According to HSE, orthorhombic CsKNb2O6 (cesium potassium niobium oxide) (#38) has a volume of 14.5 A^3/atom.
According to rev-vdW-DF2, trigonal Ga2In4Se5S (#156) (uniaxial strain ε = +2.4% along [1-100]) has a volume of 27.9 A^3/atom.
At the r²SCAN level, magnesium metasilicate post-perovskite (#63) shows a volume of 8.1 A^3/atom. Measurements on MgSiO3 (Pbca) find a volume of 10.41 Å³/atom (diffraction).
At the r²SCAN level, In3AlAs4 (Cm) (P1 order with 46% unlike pairs) shows a volume of 26.9 A^3/atom.
According to rev-vdW-DF2, orthorhombic CSe (#62) (at p = 0.5 GPa) has a volume of 23.6 A^3/atom.
According to r²SCAN, orthorhombic NiRu3Co2 intermetallic (#38) has a volume of 12.3 A^3/atom.
At the r²SCAN level, tetragonal Ti5Fe4Au intermetallic (#123) shows a volume of 13.5 A^3/atom.
At the GAM level, tetragonal Ta2Co3Al3 intermetallic (#99) shows a volume of 13.7 A^3/atom.
According to r²SCAN, trigonal Nb2Ir3Ru3 intermetallic (#164) has a volume of 14.7 A^3/atom.
According to GGA-PBEsol, cubic RbCs2SbF6 (#225) has a volume of 22.5 A^3/atom.
According to GGA-PBEsol, rhombohedral CeGa intermetallic (#166) has a volume of 20.9 A^3/atom.
According to PET-OMat-S (machine-learned potential), orthorhombic Gd3Fe3AlGa2 intermetallic (#38) has a volume of 19.0 A^3/atom.